First-principles data

According to PBE+SOC, an ultrathin sheet of SiS₂ (on the lattice of GeS2) has an electron band mass of 0.31 m_e.
At the SevenNet-l3i5 (machine-learned potential) level, Cs₄F₂ICl [No. 127] shows a transverse acoustic velocity vT in polycrystalline form of 1.019 km s⁻¹ and a θD^el of 100.6 K.
According to PET-OMAD-S (machine-learned potential), Sn₂S₃Se [No. 44] (+2.4% uniaxial strain along [100]) has a V/N of 24.0 Å3/atom.
According to r²SCAN, MnP-type FeP [No. 62] (remark: not the ground state) has an electronic DOS in a window of about ±0.2 eV centered on the Fermi energy of 0.271 states/eV per atom, a spin polarization near the Fermi level of -31.64 % and a maximum atom-resolved spin moment of 0.523 Bohr magnetons. When it is measured, the ordered moment is 0.41 μB (MnP type, for Fe, double helix).
At the MACE-MPA-0 (machine-learned potential) level, Ti₃Co₃Ge₂Si [No. 174] (-1.5% biaxial strain in the (10-10) plane) shows an energy difference ΔE with respect to the unstrained lattice of 5.080 meV per atom and an average in-plane stress (σxx + σyy)/2 (tensile > 0) of -4.075 GPa.
At the GGA-PBEsol level, Sn₂ZrTiO₆ [No. 123] (on the lattice of Pb2ZrTiO6) shows an avg. NN distance rNN of 2.136 angstrom and a Sn-site bond length averaged over the 12 nearest neighbours of 2.858 angstrom.
According to GGA-PBEsol, Pb₂SnTiO₆ [No. 25] has a V/N of 13.1 Å3/atom.
According to r2SCAN+rVV10, WMo3O12 [Pm] (+1.5% biaxial strain in the (001) plane) has a hole eff. mass (directional harmonic avg.) of 1.808 m_e.
According to SevenNet-l3i5+D3(BJ) (machine-learned potential), anti-Ruddlesden-Popper Sr4P2O [I4/mmm] has a V/N of 25.9 Å3/atom.
At the r2SCAN+D3(BJ) level, Hf₂ZrS₃Se₃ [No. 156] (+1.5% biaxial strain in the (0001) plane) shows a V/N of 24.3 Å3/atom.
At the GGA-PBE level, V₆SnGe [No. 200] (+3% biaxial strain in the (001) plane) shows a density ρ of 6.918 g cm⁻³, an avg. NN distance rNN of 2.437 angstrom, a shortest V–X distance (X in the first shell) of 2.275 angstrom, a first-shell V bond distance (max.) of 3.069 angstrom and a strain perpendicular to the (001) plane of -2.472 %.
At the GGA-PBE level, HfMoN₂ [No. 187] shows an electronic DOS in a window of about ±0.2 eV centered on the Fermi energy of 0.377 states/eV per atom.
According to PET-OMAD-S (machine-learned potential), Pt₂Bi₃P [No. 4] has a V/N of 22.7 Å3/atom.
According to RPBE, BaNiS2 [P4/nmm] (+1% uniaxial strain along [110]) has a computed band-gap energy of 0.00 eV.
At the WC level, an ultrathin sheet of In₂Te₃ (+1.5% biaxial strain in its plane) shows an electronic DOS in a window of about ±0.2 eV centered on the Fermi energy of 0.407 states/eV per atom.
At the GW (G0W0@LDA) level, rocksalt CaS [No. 225] (at 3 GPa) shows a computed band-gap energy of 4.08 eV. When CaS (Fm-3m) at ambient pressure is measured, the band gap is 4.41 eV.
At the GGA-PBEsol level, cubic BaTiO₃ [No. 221] shows an electron band mass of 0.57 m_e. Experiment gives BaTiO3 (P4mm) an electron mass of 6.5 m_e.
According to GGA-PBE, TaMoN₂ [No. 164] (-1.6% biaxial strain in the (10-10) plane) has a computed band-gap energy of 0.00 eV.
At the SevenNet-l3i5 (machine-learned potential) level, MoSn₂ [No. 180] (remark: doubtful: it relaxed to a cell whose proportions differ from the given one's by over 8%) shows a V/N of 20.1 Å3/atom.
At the GGA-PBE level, Hf₂ZrNbO₈ [No. 25] (+1.5% uniaxial strain along [100]) shows a lattice constant a of 3.649 angstrom, a length of lattice vector b of 3.565 angstrom, a lattice parameter c of 10.40 angstrom, a density ρ of 8.211 g cm⁻³, an avg. NN distance rNN of 2.063 angstrom and a shortest Nb–X distance (X in the first shell) of 2.035 angstrom.
According to GGA-PBEsol, Rb₃As₅O₉ [No. 157] has a softest optical mode frequency at q = 0 (negative if unstable) of -37.95 cm^-1, a relative permittivity εr (electronic contribution, averaged over directions) of 3.125, an orientationally averaged refractive index in the long-wavelength limit of 1.768 and a ne − no of -0.202.
At the GGA-PBE level, Cd₂AsCl [No. 156] (+2% uniaxial strain along [0001]) shows a computed band-gap energy of 0.00 eV.
At the PET-OMat-S (machine-learned potential) level, NbTaSi₄ [No. 22] shows a softest optical mode frequency at q = 0 (negative if unstable) of 150.3 cm^-1.
At the GGA-PBEsol level, Ta₂SiGe [No. 25] (+1.5% uniaxial strain along [010], other dimensions held) shows an avg. NN distance rNN of 2.690 angstrom, a shortest Ta–X distance (X in the first shell) of 2.678 angstrom and a first-shell Ta bond distance (max.) of 3.175 angstrom.
At the r2SCAN+rVV10 level, MoSTe [No. 160] shows a V/N of 21.4 Å3/atom.
At the vdW-DF2 level, NiAuSn₈ [No. 21] (+3% uniaxial strain along [001]) shows a computed band-gap energy of 0.00 eV.
According to SevenNet-l3i5 (machine-learned potential), Ru₂P [No. 62] (+0.5% biaxial strain in the (001) plane) has a V/N of 13.5 Å3/atom. Experimentally, unstrained Ru2P (Pnma) has a volume of 13.09 Å³/atom (diffraction).
At the GGA-PBEsol level, SnGe₃O₈ [No. 3] (-1% uniaxial strain along [001]) (remark: doubtful) shows a hole eff. mass (directional harmonic avg.) of 1.095 m_e.
At the GGA-PBE level, Sn₂RuTaO₆ [No. 225] shows a maximum atom-resolved spin moment of 0.658 Bohr magnetons, an electronic DOS in a window of about ±0.2 eV centered on the Fermi energy of 0.315 states/eV per atom and a spin polarization near the Fermi level of -68.45 %.
At the MACE-MPA-0 (machine-learned potential) level, Ni₄Cu₃Sn₇ [No. 156] (remark: without LO-TO splitting) shows an ω_max(Γ) of 236 cm^-1.
At the GGA-PBE level, RbLiTa₂O₆ [No. 160] shows a computed band-gap energy of 2.62 eV.
At the GGA-PBE level, GaAl2PAs2 [Cm] (-2.25% biaxial strain in the (001) plane, other dimensions held) shows a computed band-gap energy of 1.30 eV.